| Crystal | Space group | System | Functional | Remark | Result | expt. |
|---|---|---|---|---|---|---|
| orthorhombic Al1 B2 N2 P1 | Imm2, No. 44 | -3.6% (001) biaxial strain | DFT-r2SCAN | - | average DOS within approximately ±0.2 eV of the Fermi level 0.098 states/eV per atom | - |
| trigonal C3 Ge1 Si4 | P3m1, No. 156 | P = 3 GPa | GFN1-xTB (tight binding) | - | volume 13.8 Å³ per atom | - |
| SnSi5 | P3m1 | - | DFT-PBEsol | without LO-TO splitting | highest optical phonon frequency at Γ 482 1/cm | - |
| cubic SrHfO3 | - | - | DFT-PBE | - | volume 14.2 Å³ per atom | - |
| trigonal Ga4 S1 Se3 | P3m1, No. 156 | - | r2SCAN+D3(BJ) | doubtful: it includes the strain energy of another functional's geometry | formation enthalpy -0.72 eV/atom | - |
| 2H-WSe2 | - | -3.6% biaxial strain in (0001), no Poisson relaxation | PET-OMat-S+D3(BJ) (machine-learned potential) | - | energy difference ΔE with respect to the unstrained lattice 40.31 meV atom⁻¹; mean in-plane stress σ∥ (positive = tensile) -9.647 GPa | - |
| AlBiFe2O6 | R3 | - | DFT-r2SCAN | - | reciprocal of the direction-averaged inverse hole effective mass 1.410 mₑ; maximum site-projected spin moment 3.959 Bohr magnetons | - |
| rhombohedral Mo2 P1 Te2 | R-3m, No. 166 | - | PBE+D3(BJ) | - | net magnetic moment μ 0.12 μ_B/atom | - |
| β-quartz SiO2 | - | - | HSE06@PBE | - | calculated bandgap 7.38 eV | SiO2 (amorphous): band gap = 8.9 eV (approximate) |
| cubic Mo1 Ti1 | Pm-3m, No. 221 | - | DFT-PBEsol | - | crystallographic density Dx 7.820 g cm⁻³; average nearest-neighbour interatomic distance 2.707 angstrom; unit-cell parameter a 3.126 angstrom; mean Ti-site bond distance (CN = 8) 2.707 angstrom | - |
| H2 Ni1 O2 | - | two-dimensional (2D) nanosheet | DFT-HSE06 | - | valence band maximum below the vacuum level 3.94 eV | - |
| monoclinic Ge1 In2 O7 Si1 | Cm, No. 8 | +4.5% shear, axes [001] and [010] | DFT-PBEsol | - | energy difference ΔE with respect to the unstrained lattice 5.612 meV atom⁻¹; σ_shear 3.218 GPa | - |
| tetragonal Ga4 La1 Pt4 Y1 | P4mm, No. 99 | P = 8 GPa | DFT-PBEsol | - | volume 17.5 Å³ per atom | - |
| rhombohedral Mn1 O3 Sb1 | R3m, No. 160 | -1% (0001) biaxial strain | DFT-PBEsol | - | average DOS within approximately ±0.2 eV of the Fermi level 0.139 states/eV per atom; electron spin polarization in an energy window around EF 98.91 %; maximum site-projected spin moment 3.640 Bohr magnetons; energy difference ΔE with respect to the unstrained lattice 2.187 meV atom⁻¹; mean in-plane stress σ∥ (positive = tensile) -2.590 GPa | - |
| Re1 Te2 | - | two-dimensional (2D) nanosheet | DFT-PBEsol | - | workfunction 3.85 eV | - |
| Pb2SnTiO6 | R3m | +1.6% uniaxial strain along [0001] | DFT-HSE06 | - | calculated bandgap 3.95 eV | - |
| rhombohedral Si3 Sn1 | R3m, No. 160 | +1.5% [0001] uniaxial strain | GFN1-xTB (tight binding) | - | volume 24.3 Å³ per atom | - |
| InGa2N3 | R3 | - | r2SCANh | - | calculated bandgap 1.91 eV | - |
| chalcopyrite ZnSnAs2 | I-42d, No. 122 | P = 3 GPa | revPBE | - | volume 26.3 Å³ per atom | ZnSnAs2 (I-42d) at ambient pressure: volume = 25.04 Å³/atom (diffraction) |
| monoclinic Ag1 Cu4 Pt1 | Pm, No. 6 | +0.5% (001) biaxial strain | DFT-PBEsol | - | average DOS within approximately ±0.2 eV of the Fermi level 0.290 states/eV per atom; energy difference ΔE with respect to the unstrained lattice 0.494 meV atom⁻¹; mean in-plane stress σ∥ (positive = tensile) 1.523 GPa | - |
| HfSTe | - | sheet | DFT-PBE | doubtful | valence band maximum below the vacuum level 5.50 eV | - |
| FeB-type HfSi | - | - | DFT-PBEsol | - | volume 16.7 Å³ per atom | volume = 16.97 Å³/atom (diffraction) |
| B2 RhFe | - | - | DFT-PBEsol | doubtful | Drude ħω_p (rms average over x, y and z) 5.904 eV | - |
| rhombohedral As3 Sb1 W1 | R-3c, No. 167 | - | PET-MAD-S 1.6 (machine-learned potential) | - | isotropic shear modulus μ (Hill approximation) 30.26 GPa; VRH Young's modulus 81.68 GPa; stiffness matrix element C11 180.3 GPa; stiffness matrix element C12 119.3 GPa; stiffness matrix element C13 77.45 GPa; stiffness matrix element C33 72.36 GPa | - |